First-principles data

Formula  Space group  Case  Functional  Remark  Result  experimental value
orthorhombic carbon dioxide  #60  -  r2SCAN+D4  -  energy difference ΔE with respect to the Pa3̄ phase 13.24 meV atom⁻¹  -
tetragonal CsRb₂MnO₄ (cesium rubidium manganese oxide)  #121  external pressure of 0.5 GPa  ωB97X  -  largest local magnetic moment (spin contribution) 1.738 Bohr magnetons  -
Ti5NbIr6  Immm  -  BEEF-vdW  -  volume per atom 15.3 Å^3/atom  -
zircon-type hafnium orthosilicate  -  -  GGA-PBEsol  -  hole conductivity effective mass (directional harmonic mean) 2.336 mₑ  -
BaVCl6  R-3  spins parallel  HSE06  -  largest local magnetic moment (spin contribution) 1.030 Bohr magnetons  -
trigonal intermetallic TiV₅  #164  -  r²SCAN  -  density of states within about 0.2 eV of the Fermi energy 1.677 states/eV per atom  -
cubic CaBa₂SeO₆  #225  -  vdW-DF3-opt2  -  bulk modulus B 119 GPa  -
C14H14N4O6  P-1  at 6 GPa  rVV10  -  volume per atom 7.4 Å^3/atom  C14H14N4O6 (P-1) at ambient pressure: volume = 9.12 Å³/atom (100 K, diffraction)
rhombohedral Ag₃HfF₇ (silver hafnium fluoride)  #160  -  r²SCAN  doubtful: two programs disagree under PBEsol  median optical excitation energy 10.08 eV  -
monoclinic In₃Ga₄AlN₈ (indium gallium aluminum nitride)  #6  -  r²SCAN  -  optical absorption threshold at 10 per micron 3.082 eV; reflectance (589 nm) 19.31 %; refractive index at 589 nm 2.536; optical constant k at λ = 589 nm 0.259; refractive index at 193 nm 2.376; optical constant k at λ = 193 nm 1.226  -
orthorhombic C₂H₁₀N₂S₅  #18  -  r2SCAN+D3(BJ)  -  effective mass of electrons 1.30 mₑ  -
Au7Cu2In2  Immm  -  GGA-PBEsol  -  density of states within about 0.4 eV of the Fermi energy 0.313 states/eV per atom  -